AlPO₄ (aluminum phosphate) [Cmmm, no. 65] / HSE / atomic volume 8.0 Å³/atom; vs lab value: AlPO4 (P3121): volume 12.86 Å³/atom (diffraction)
Al₃Sb₂As [Cm, no. 8] / r2SCAN+SOC / computed E_g^dir 0.823 eV
InAl₄As₄Sb [R3m, no. 160] / PET-MAD-S 1.6+D3(BJ) (machine-learned potential) / G_Hill 33.03 GPa / modulus of elasticity (Hill average) 84.32 GPa / elastic stiffness c11 111.2 GPa / elastic stiffness c12 40.74 GPa / elastic stiffness c13 34.02 GPa / elastic stiffness c33 126.0 GPa
CoSi₂ (cobalt disilicide) [I4/mcm, no. 140] / OFR2 / density of states within about 0.2 eV of the Fermi energy 0.340 states/eV per atom